compound & symmetry & case & method & remark & result & experiment \\
\hline
PtSe2 & - & 2D slab, +1% biaxial strain in its plane & RPBE & - & CBM depth below vacuum 4.32 eV & - \\
Li8HfO6 & R-3 & at 3 GPa & DFT (PBE) & - & calculated energy band gap 5.66 eV & - \\
GaAl2Sc3N6 & Pmm2, no. 25 & - & r2SCAN meta-GGA & - & heat of formation -1.54 eV per atom & - \\
PbTiSrBaO6 & Pmm2, no. 25 & +0.8% biaxial strain in the (001) plane & TPSS & - & electron band mass 0.49 m_0 & - \\
Sn2Cu3Ni2Co & Pm, no. 6 & +3% uniaxial strain along [100] & DFT (PBEsol) & - & largest Co–ligand distance in the first coordination shell 2.916 Å; mean transverse normal strain -0.975 % & - \\
Sn3HfS8 & P-4m2, no. 115 & at 4.5 GPa & DFT-LDA & - & calculated energy band gap 0.00 eV & - \\
Ge2SnN4 & R3m, no. 160 & - & DFT (PBE) & - & theoretical density 6.649 g/cc; ⟨d_NN⟩ 2.003 Å; unit-cell edge length a 6.068 Å; lattice parameter c 15.04 Å; average distance from the Sn site to the atoms in its nearest-neighbour shell 2.111 Å & - \\
YSc3Al2N6 & C2 & +2% biaxial strain in the (001) plane, other dimensions held & DFT (PBEsol) & - & electron band mass 0.32 m_0 & - \\
LaAl2Ge2 & P-3m1 & - & DFT (PBEsol) & - & unit-cell edge length a 4.281 Å; lattice parameter c 6.929 Å; theoretical density 5.105 g/cc; ⟨d_NN⟩ 2.662 Å & a = 4.297, c = 7.013 Å (powder, X-ray diffraction) \\
PbSi2Ge3 & C222 & - & MACE-MPA-0 (machine-learned potential) & - & V/N 24.5 A^3/atom & - \\
Sn4S7Te & R3m & +2% biaxial strain in the (0001) plane, other dimensions held & DFT (PBEsol) & - & strain energy E_s 4.665 meV per atom; mean in-plane stress σ_∥ (positive = tensile) 1.698 GPa & - \\
Si3GePd2 & F222 & - & PET-OMat-S (machine-learned potential) & doubtful: it relaxed to a cell whose proportions differ from the given one's by over 8% & lowest zone-center optical phonon frequency (negative if imaginary) -90.36 1/cm & - \\
Sc2InGaO6 & P-3m1 & +1% biaxial strain in the (0001) plane & DFT (PBEsol) & - & lowest zone-center optical phonon frequency (negative if imaginary) 64.29 1/cm; orientationally averaged electronic relative permittivity ε_r,∞ 4.847 & - \\
Ni2Dy3As2P2 & C2/c, no. 15 & - & DFT (PBE) & - & heat of formation -1.08 eV per atom & - \\
InBAsSb & R3m & - & PBEsol+D3(BJ) & doubtful: the gap is so narrow that the bands may be crossed or inverted & calculated lowest direct bandgap 0.202 eV & - \\
TaWMo2N2 & P21/m & +3% uniaxial strain along [100] & DFT (PBEsol) & - & calculated energy band gap 0.00 eV & - \\
In3As2Sb & Imm2, no. 44 & - & MACE-MPA-0 (machine-learned potential) & - & elastic-constant Debye temperature T_D 191.8 K & - \\
Al6CuNiTi2Co2 & Pmm2, no. 25 & - & MACE-MPA-0 (machine-learned potential) & - & heat of formation -0.40 eV per atom & - \\
BiNbO4 & Cmmm & - & DFT (PBE) & - & electron band mass 0.57 m_0 & - \\
Zn3K2N2Te & P6/mmm, no. 191 & - & GLLB-SC & - & calculated energy band gap 2.31 eV & - \\
CoTi & P-6m2, no. 187 & - & MACE-MPA-0 (machine-learned potential) & - & V/N 13.6 A^3/atom & - \\
Eu2SnBi3 & P63/mmc & - & PBE+U & - & heat of formation -0.40 eV per atom & - \\
Al2GaIn4As7 & R3m, no. 160 & - & MACE-MPA-0 (machine-learned potential) & - & lowest zone-center optical phonon frequency (negative if imaginary) 25.12 1/cm & - \\
thiospinel Ti2CuS4 & Fd-3m, no. 227 & +1% biaxial strain in the (001) plane & r2SCAN meta-GGA & - & strain energy E_s 1.450 meV per atom; mean in-plane stress σ_∥ (positive = tensile) 1.391 GPa & - \\
MoLiCsS4 & F-43m, no. 216 & - & PET-MAD-S 1.6 (machine-learned potential) & without LO-TO splitting & maximum zone-center phonon frequency (no LO-TO splitting) 505 1/cm & - \\
hcp Pd & P63/mmc & +4.5% shear strain between [1-100] and [0001] & DFT (PBEsol) & - & lowest zone-center optical phonon frequency (negative if imaginary) 66.43 1/cm & - \\
Sc4ZnCdO8 & F-43m, no. 216 & - & optB88-vdW & - & heat of formation -3.25 eV per atom & - \\
WB4 & Immm & - & r2SCAN+rVV10 & doubtful: it includes the strain energy of another functional's geometry & heat of formation -0.13 eV per atom & - \\
GaAl5P6 & P31m, no. 157 & +1.6% biaxial strain in the (0001) plane & DFT (PBE) & - & strain energy E_s 6.018 meV per atom; mean in-plane stress σ_∥ (positive = tensile) 2.821 GPa & - \\
PdFe3 & P-6m2, no. 187 & - & DFT (PBE) & - & heat of formation 0.14 eV per atom & - \\
ZrAl2BaO6 & P4/mmm, no. 123 & - & PW91 & - & electron band mass 0.59 m_0 & - \\
ordered Hf0.5Zr0.5Cl4 & P2, no. 3 & +1.5% biaxial strain in the (001) plane, other dimensions held & HSE06@PBE & - & calculated lowest direct bandgap 5.276 eV & - \\